When monoclinic Na3Cr5O8 in P2/m, No. 10 is calculated with r2SCAN+U, the volume is 10.3 Å³ per atom. When trigonal Zr2TiS6 in P-31m, No. 162 is calculated with r2SCAN+rVV10, the volume is 21.7 Å³ per atom. When monoclinic Ca2CrRuO6 in P2_1/m, No. 11 is calculated with r2SCAN+U, the volume is 11.1 Å³ per atom. When tetragonal Mn4CuZnAl2 in P4/mmm, No. 123 is calculated with r2SCAN, the volume is 14.0 Å³ per atom. We ran HSE06 on kesterite Cu2CdGeS4 and found that its volume is 20.2 Å³ per atom. Experiment gives Cu2CdGeS4 (Pmn21) a volume of 19.85 Å³/atom (diffraction). We ran r2SCAN+rVV10 on monoclinic C7Cl5F3 in Cm, No. 8 and found that its volume is 17.0 Å³ per atom. We ran PBEsol on hexagonal Mn2P in P-62m, No. 189 and found that its volume is 11.1 Å³ per atom. In the lab, it shows a volume of 12.26 Å³/atom (diffraction). When orthorhombic BaPd3Ga2 in Imma, No. 74 (spin polarisation off) is calculated with r2SCAN, the volume is 19.2 Å³ per atom. When cubic Li2CuSi in F-43m, No. 216 is calculated with r2SCAN, the volume is 12.2 Å³ per atom. When tetragonal Mo5GeB2H in I4/mcm, No. 140 is calculated with r2SCAN, the volume is 11.7 Å³ per atom. We ran r2SCAN+rVV10 on tetragonal K4Li6Cd2S7 in I-4m2, No. 119 and found that its volume is 21.0 Å³ per atom. When BiMn7O12 in Cm is calculated with r2SCAN+U, the volume is 10.5 Å³ per atom. When monoclinic KNO2 in P2_1/c, No. 14 is calculated with r2SCAN, the volume is 17.6 Å³ per atom. Experimentally, KNO2 (Cm) has a volume of 18.41 Å³/atom (diffraction). We ran r2SCAN+D4 on AuPClF3 in P21/m and found that its volume is 18.5 Å³ per atom. In the lab, AuPClF3 (Pnma) shows a volume of 19.26 Å³/atom (diffraction). We ran PBE on monoclinic KNaCr2F6 in Pc, No. 7 and found that its volume is 14.4 Å³ per atom. We ran r2SCAN on hexagonal K2Si4O9 in P6_3/m, No. 176 and found that its volume is 12.0 Å³ per atom. As measured, it has a volume of 12.00 Å³/atom (diffraction). When Rh6Sn4B in P-6m2 is calculated with r2SCAN, the volume is 17.2 Å³ per atom. When Rh6Sn4B (P63/mmc) is measured, the volume is 16.88 Å³/atom (diffraction). We ran r2SCAN+rVV10 on NaYSi2O4(OH)4 in C2 and found that its volume is 9.3 Å³ per atom. We ran r2SCAN on tetragonal Na3NiH5 in P4/nmm, No. 129 and found that its volume is 10.9 Å³ per atom. We ran r2SCAN on cubic LuYMgCd in F-43m, No. 216 and found that its volume is 25.8 Å³ per atom. When monoclinic VO(OH)2 in C2/c, No. 15 is calculated with r2SCAN+rVV10, the volume is 8.3 Å³ per atom. We ran r2SCAN+rVV10 on cubic Cs2PtHg in Fm-3m, No. 225 and found that its volume is 35.3 Å³ per atom. We ran r2SCAN on cubic SrTl in Fd-3m, No. 227 (spin polarisation off) and found that its volume is 34.3 Å³ per atom. When SrTl (Pm-3m) is measured, the volume is 32.92 Å³/atom (diffraction). When ZnMnS2 in P3m1 is calculated with r2SCAN, the volume is 20.4 Å³ per atom.